Computed values

At the LDA level, BaZn$_{2}$O$_{3}$ (space group Immm) shows a volume of 12.7 Å³/atom.
According to RPA@r²SCAN, ScCoCuSn (space group F-43m) has a formation energy of -0.34 eV atom⁻¹.
According to PET-OMat-S+D3(BJ) (machine-learned potential), MgIn2S4 (space group R-3m) has a bulk modulus B of 40 GPa.
At the r²SCAN+SOC level, Au$_{2}$CuPbTe$_{4}$ (space group I-42m) shows a formation energy of -0.08 eV atom⁻¹.
At the PBEsol+D3(BJ) level, SbSe$_{2}$ (space group Pa-3) (remark: doubtful: it includes the strain energy of another functional's geometry) shows an energy difference ΔE with respect to the C2/m phase of 170.7 meV atom⁻¹.
At the DD-r²SCANH level, Kr (space group Fm-3m) shows a calculated lowest direct bandgap of 12.21 eV. Measurements on Kr (solid, Fm-3m) find a band gap of 11.6 eV (single crystal).
At the GW (G₀W₀@PBE) level, K$_{2}$NaNF$_{6}$ (space group Fm-3m) shows a calculated lowest direct bandgap of 5.854 eV.
At the evGW@r²SCAN level, Ag$_{3}$PS$_{4}$ (space group I-42m) ((001) plane strained biaxially by -2%) shows a calculated lowest direct bandgap of 2.746 eV. Experimentally, unstrained Ag3PS4 (Pmn21) has a band gap of 2.43 eV (powder, diffuse reflectance).
At the mBEEF level, ScAgSe$_{2}$ (space group P-3m1) (+2.25% equibiaxial strain in (10-10), other strain components zero) (remark: doubtful) shows an electron effective mass m* of 0.82 m_0.
At the MS2 level, AuSnSb (space group F-43m) shows a formation energy of -0.08 eV atom⁻¹.
According to r²SCAN, Ca$_{2}$Ag (space group P-62m) (remark: doubtful) has a DOS near E$_{F}$ (about ±0.2 eV) of 0.628 states/eV per atom.
According to HISS, AlAsSSe$_{3}$ (space group P1) (uniaxial strain ε = -0.8% along [010]) has a calculated bandgap of 2.40 eV.